Formula & Symmetry & System & Method & Remark & Highest phonon wavenumber at q = 0 (without LO–TO splitting) [cm-1] & lab value \\
\hline
Pb3ZrTi2O9 & Pm & - & MACE-MPA-0+D3(BJ) (machine-learned potential) & without LO-TO splitting & 824 & - \\
cubic intermetallic PtIn₂ & Fm-3m, No. 225 & - & PET-OMat-S (machine-learned potential) & without LO-TO splitting & 127 & - \\
alpha-CsCl & Pm-3m & - & DFT-PBE & without LO-TO splitting & 75 & CsCl (Pm-3m): highest zone-centre phonon = 101 cm⁻¹ (film, far-infrared transmission) \\
orthorhombic yttrium indium gallium antimonide YIn₂GaSb₄ & Pmm2, No. 25 & - & MACE-MPA-0 (machine-learned potential) & without LO-TO splitting & 160 & - \\
trigonal ordered ZnSe₀.₅Te₀.₅ & P3m1, No. 156 & - & RPBE & without LO-TO splitting & 187 & - \\
In7PAs6 & R3 & - & DFT-PBEsol & without LO-TO splitting & 304 & - \\
trigonal indium fluoride InF₃ & P-3m1, No. 164 & under an applied pressure of 12 GPa & PET-OMat-S+D3(BJ) (machine-learned potential) & without LO-TO splitting & 643 & - \\
In2GaAlO6 & P-6m2 & - & DFT-PBE & without LO-TO splitting & 693 & - \\
hexagonal manganese selenide MnSe & P6₃/mmc, No. 194 & under an applied pressure of 4 GPa & revPBE & not the ground state; doubtful: it relaxed to a cell whose proportions differ from the given one's by over 8%; without LO-TO splitting & 232 & - \\
Ga & Cmce & +1.2% biaxial strain in the (100) plane & SevenNet-l3i5 (machine-learned potential) & without LO-TO splitting & 177 & unstrained Ga (Cmce): highest zone-centre phonon = 246 cm⁻¹ (Raman scattering) \\
tetragonal LuNaSSe & I4₁md, No. 109 & uniaxially strained by +1.5% along [110] & r²SCAN+D3(BJ)-ATM & without LO-TO splitting & 271 & - \\
trigonal SnBi₂Sb₂Te₇ & P-3m1, No. 164 & - & PET-OMat-S+D3(BJ) (machine-learned potential) & without LO-TO splitting & 154 & - \\